- orthorhombic AgBi$_{2}$In$_{2}$Pd [F222]: rev-vdW-DF2 density of states within about 0.2 eV of the Fermi level 0.430 states/eV per atom
- monoclinic ordered Al$_{1.5}$In$_{0.5}$S$_{3}$ [Cm], (001) biaxial strain, ε$_{∥}$ = +3%, ε$_{⊥}$ = 0: HSE06 calculated smallest direct gap 3.553 eV
- trigonal AlAs$_{3}$Bi$_{3}$In$_{5}$ [P3m1]: PBEsol volume 31.9 Å³/atom
- LaAuS3 [P21/m]: r2SCAN volume 25.2 Å³/atom
- triclinic AuBr$_{7}$PbSn [P1]: r2SCAN (remark: without LO-TO splitting) top optical phonon 240 cm-1
- cubic Se$_{2}$Ti [Fd$\bar{3}$m], lattice fixed to that of TiS$_{2}$: HSE06 lowest optical phonon at the zone centre (negative if imaginary) 69.73 cm⁻¹
- trigonal Bi$_{2}$CsRbZn$_{2}$ [P$\bar{3}$m1]: PBEsol shear modulus (Hill average) 13.76 GPa, Young's modulus (Hill average) 34.37 GPa, elastic constant C11 58.58 GPa, elastic constant C12 25.13 GPa, elastic constant C13 6.99 GPa, elastic constant C33 29.41 GPa
- monoclinic NiPt$_{4}$ [C2/m]: HSE06 (remark: doubtful) volume 14.6 Å³/atom
- hexagonal GeLa$_{2}$Ni$_{2}$Si [P$\bar{6}$m2]: PBEsol lowest optical phonon at the zone centre (negative if imaginary) 75.99 cm⁻¹, resistivity from phonons at 300 K (in the basal plane) 42.44 μΩ cm, resistivity from phonons at 300 K (along c) 159.9 μΩ cm, electron-phonon coupling constant λ 0.844, electrons' mean free path at 300 K 2.492 nm
- tetragonal CaO$_{4}$W, pressure: 6 GPa: HSE06 volume 12.3 Å³/atom; vs lab value: CaO4W (I41/a) at ambient pressure: volume 13.04 Å³/atom (298 K, diffraction)
- rhombohedral NaNbO$_{2}$ [R3m]: PBEsol (remark: without LO-TO splitting) top optical phonon 629 cm-1
- Tl2SnCd2Te4 [C2/m]: r2SCAN volume 34.1 Å³/atom